DFT results

Zn2IrSr (space group R3m, #160) (-3% isotropic strain within the (0001) plane) was studied in r2SCAN meta-GGA, where its lowest zone-centre optic mode frequency (negative when imaginary) equals 62.10 cm^-1.
Within DFT-LDA, TiHgCu2Se4 (space group I-42m, #121) is found to have a theoretical VBM–CBM gap of 0.2 eV.
Within HSE06+D3(BJ), CdI2-type titanium ditelluride (remark: without LO-TO splitting) is found to have a highest Γ-point phonon frequency of 310 cm^-1.
Within r2SCAN meta-GGA, Zr3Mg2O8 (space group C2/m, #12) (remark: without LO-TO splitting) is found to have a highest Γ-point phonon frequency of 667 cm^-1.
Within DFT (PBEsol), In2YRbBr6 (space group R3, #146) is found to have a B0 of 13 GPa.
Within DFT (PBEsol), Ga2InNPAs (space group P1, #1) is found to have a ΔEf of -0.2 eV per atom.
AuPtRhMg (space group Pmmm, #47) was studied in r2SCAN meta-GGA, where its lowest zone-centre optic mode frequency (negative when imaginary) equals 81.83 cm^-1.
Within r2SCAN0, anti-K2NiF4-type Ca4As2O is found to have a theoretical lowest direct band-gap energy E_dir of 3.222 eV.
RuV5Si2 (space group P-4m2, #115) was studied in r2SCAN+SOC, where its V/N equals 13 A^3/atom.
Within rev-vdW-DF2, CdNaCsO2 (space group C2/m, #12) is found to have a theoretical lowest direct band-gap energy E_dir of 1.343 eV.
BeHg3S4 (space group I-42m) was studied in rVV10, where its V/N equals 23 A^3/atom.
Ga4AsPSb2 (space group I-4) was studied in B3LYP, where its lowest zone-centre optic mode frequency (negative when imaginary) equals 75.16 cm^-1.
Within HSE06 hybrid DFT, CsCl2 (space group C2/m, #12) (remark: without LO-TO splitting) is found to have a highest Γ-point phonon frequency of 431 cm^-1.
In experiments on MgSiN2 (Pna21), the Poisson's ratio is 0.237 (ceramic), the longitudinal speed of sound is 10.33 km/s (polycrystal), the transverse speed of sound is 5.99 km/s (polycrystal) and the Debye temperature is 900 K (polycrystal, from elastic constants). Within r2SCAN meta-GGA, chalcopyrite magnesium silicon nitride is found to have a C33 of 214.6 GPa, a C44 of 184.4 GPa, a Poisson's ratio from the Hill-averaged bulk and shear moduli of 0.262, a polycrystalline longitudinal sound velocity of 10.28 km/s, an isotropic aggregate VS of 5.837 km/s and an elastic Debye temperature θD of 881.2 K.
IrCoCuAl3 (space group P4mm) was studied in HSE06 hybrid DFT, where its electronic density of states near the Fermi level (within about 0.4 eV) equals 0.186 states/eV per atom, its spin polarization near the Fermi level equals -22.44 % and its largest local magnetic moment (spin contribution) equals 1.202 μ_B.
Within DFT (PBEsol), OsSi4P4 (space group P1, #1) (-1.5% [010] uniaxial strain) is found to have a theoretical lowest direct band-gap energy E_dir of 1.734 eV.
Pt2CdZnMg2O8 (space group Imm2, #44) (+0.5% [010] uniaxial strain) was studied in r2SCAN meta-GGA, where its cell length a equals 6.015 angstrom, its cell length b equals 6.259 angstrom, its c lattice constant equals 8.635 angstrom, its ρ equals 7.607 g/cm^3, its mean nearest-neighbour (NN) spacing equals 2.012 angstrom and its shortest Mg–neighbor distance in the first coordination shell equals 2.027 angstrom.
Experiment gives BeO (P63mc) a thermal conductivity of 240 W/(m K) (298 K) and a thermal conductivity of 240 W/(m K) (99.5% pure ceramic). Experiment gives BeO (bromellite, P63mc) a thermal conductivity of 370 W/(m K) (in the basal plane). BeO (space group P42/mnm) was studied in r2SCAN meta-GGA, where its lowest zone-centre optic mode frequency (negative when imaginary) equals 186.8 cm^-1, its average κL at 300 K equals 189.4 W/(m·K), its in-plane (⊥ c) lattice thermal conductivity at 300 K equals 147.4 W/(m·K), its lattice contribution to the c-axis thermal conductivity at 300 K equals 273.5 W/(m·K) and its κl,avg (300 K, no isotope scattering) equals 191.1 W/(m·K).
MnNbTa (space group Imma, #74) was studied in r2SCAN meta-GGA, where its electronic density of states near the Fermi level (within about 0.2 eV) equals 0.721 states/eV per atom, its spin polarization near the Fermi level equals 46.64 % and its largest local magnetic moment (spin contribution) equals 2.256 μ_B.
Y2CS (space group P63/mmc) was studied in r2SCAN meta-GGA, where its effective mass of electrons equals 0.25 mₑ.
MoMgBr6 (space group R-3, #148) was studied in DFT (PBEsol), where its lowest zone-centre optic mode frequency (negative when imaginary) equals 66.50 cm^-1.
Within M05-2X, Sb3InSe2S2Te2 (space group Cm, #8) (same cell size and shape as Sb3GaSe2S2Te2) is found to have a theoretical VBM–CBM gap of 2.7 eV.
EuCo2Ge2 (space group I4/mmm) was studied in DFT (PBEsol), where its lowest zone-centre optic mode frequency (negative when imaginary) equals 123.2 cm^-1.
Within rMS-RPBEl, TaVN2 (space group Pmn21) is found to have a ΔEf of -0.6 eV per atom.
Within r2SCAN meta-GGA, ZnPbCs2F6 (space group Fm-3m, #225) is found to have a ΔEf of -2.8 eV per atom.
In the lab, unstrained ZnO (P63mc) shows a highest zone-centre phonon of 551.7 cm⁻¹ (single crystal, 10 K, inelastic neutron scattering). Within HSE06 hybrid DFT, rock salt zinc oxide (+0.5% [001] uniaxial strain) (remark: without LO-TO splitting) is found to have a highest Γ-point phonon frequency of 242 cm^-1.
Sn2Ge2S3Se (space group Cm) was studied in DFT (PBEsol), where its Voigt–Reuss–Hill shear modulus equals 26.48 GPa, its VRH Young's modulus equals 66.68 GPa, its Poisson's ratio from the Hill-averaged bulk and shear moduli equals 0.259, its polycrystalline longitudinal sound velocity equals 3.964 km/s, its isotropic aggregate VS equals 2.260 km/s and its elastic Debye temperature θD equals 265.6 K.
Within HSE06 hybrid DFT, LaAu4In (space group F-43m) is found to have a ΔEf of -0.5 eV per atom.
Within PET-OMAD-S (machine-learned potential), MgZn3Se3Te (space group P3m1) (-0.5% biaxial strain in the (11-20) plane) is found to have a lowest zone-centre optic mode frequency (negative when imaginary) of 35.91 cm^-1.
Within GW (G0W0@PBE), GaIn2P3 (space group P3m1, #156) (-0.75% isotropic strain within the (0001) plane) is found to have a theoretical VBM–CBM gap of 1.2 eV.
Sc2CS (space group I-42d, #122) was studied in OFR2, where its effective mass of electrons equals 0.50 mₑ.
Hg5S3Te2 (space group I-4m2, #119) was studied in r2SCAN meta-GGA, where its ΔEf equals -0.2 eV per atom.